First-principles data

Compound & Space group & System & Method & Remark & Electron affinity χ [eV] & lab value \\
\hline
CdO & F-43m & (110) surface, 10.9 Å film & PBEsol & - & 5.3 & - \\
ordered In0.75Ga0.25Se & Cm & 2D sheet, 2 monolayers & HSE06@PBE & doubtful & 4.2 & - \\
BAlNP & R3m & (11-20) surface, 7.9 Å film & HSE06@PBE & - & 3.9 & - \\
cubic indium(III) nitride(110) & - & slab thickness = 16.1 Å & r2SCAN & - & 4.9 & InN (P63mc): electron affinity = 5.8 eV (approximate value) \\
O4SiW(110) & I41md & slab thickness = 8.7 Å & r2SCAN & - & 4.3 & - \\
ordered ZnS0.75Se0.25(11-20) & P3m1 & slab thickness = 5.7 Å & PBE+D3 & - & 3.3 & - \\
wurtzite cadmium telluride(10-10) & - & slab thickness = 4.0 Å & PBE0@PBE & - & 3.0 & CdTe (cubic, F-43m): electron affinity = 4.28 eV \\
α-quartz silicon dioxide(0001) & P3221 & slab thickness = 9.1 Å & PBEsol & - & 4.7 & SiO2 (amorphous): electron affinity = 0.9 eV (300 K, approximate) \\
GeBi2Te4 & - & Ti substituting for Bi (site 2 of 2) in a sheet, 1 in 8 & PBE & doubtful & 4.3 & - \\
ordered Ge0.5Si0.5O2(010) & Cmmm & slab thickness = 6.1 Å & PBE+D3 & - & 5.4 & - \\
lutetium niobate(110) & I41/amd & slab thickness = 7.6 Å & HSE06@PBE & - & 3.1 & - \\
α-SnSe & Pnma & sheet, 1 layer & r2SCAN & - & 3.2 & SnSe (orthorhombic (GeS-type, Pnma)): electron affinity = 4.03 eV ((100) face, photoemission plus optical absorption) \\
thorium orthosilicate(110) & I41/amd & slab thickness = 10.1 Å & r2SCAN & - & 2.5 & - \\
AsCd2Cl(11-20) & P3m1 & slab thickness = 8.9 Å & r2SCAN & - & 4.3 & - \\
BiSbTe3 & R3m & 2D sheet, 2 monolayers & HSE06+D3(BJ) & doubtful & 4.4 & - \\
BrKO3(11-20) & R3m & slab thickness = 14.8 Å & PBE+D4 & - & 2.8 & - \\
AsGaIn2P2(010) & Imm2 & slab thickness = 18.4 Å & r2SCAN & - & 4.0 & - \\
rock-salt strontia(110) & Fm-3m & slab thickness = 3.6 Å & PBEsol & - & 1.3 & SrO (Fm-3m): electron affinity = 1 eV \\
ferroelectric orthorhombic hafnia(100) & - & slab thickness = 7.8 Å & PBE & - & 3.3 & HfO2 (phase not stated): electron affinity = 2.7 eV \\
CuPt-ordered GaP0.5As0.5(11-20) & R3m & slab thickness = 4.0 Å & HSE06@PBE & - & 3.4 & - \\
CuPt-ordered InGaSb2 & R3m & (11-20) surface, 8.9 Å film & PBE & - & 3.9 & - \\
aluminum arsenide(110) & - & slab thickness = 4.1 Å & PBE & - & 3.7 & AlAs (F-43m): electron affinity = 3.5 eV (300 K) \\
GeSiSn(010) & Cm & slab thickness 8.3 Å, H-passivated & revPBE+D3(BJ) & - & 3.4 & - \\
ordered In0.5Ga0.5Se & P3m1 & 2D sheet, 1 ML & PBE+D3(BJ) & doubtful & 4.2 & - \\
β-gallium(III) oxide(100) & C2/m & slab thickness = 6.0 Å & PBEsol & - & 4.9 & electron affinity = 4 eV (single crystal, (100) face, photoemission spectroscopy) \\
ordered In0.8Ga0.2P(11-20) & R3m & slab thickness = 6.2 Å & PBE+D3(BJ) & - & 4.7 & - \\
Al4PAs3 & Cm & (010) surface, 6.0 Å film & LDA & - & 4.7 & - \\
rubidium lanthanum oxide RbLaO2 & R-3m & (11-20) face, slab thickness = 3.8 Å & PBE+D3 & - & 1.1 & - \\
GST124 & R3m & 2D sheet, 1 ML & rev-vdW-DF2 & doubtful & 4.4 & - \\
ZrO2 & - & (001) film, about 14 Å thick & vdW-DF-cx & - & 2.7 & - \\
ordered GaSe0.5S0.5 & P3m1 & 2D sheet, 1 ML & r2SCAN+D3(BJ) & doubtful & 3.7 & - \\
Al2AsGaP2(010) & Imm2 & slab thickness = 11.7 Å & PBEsol & - & 4.4 & - \\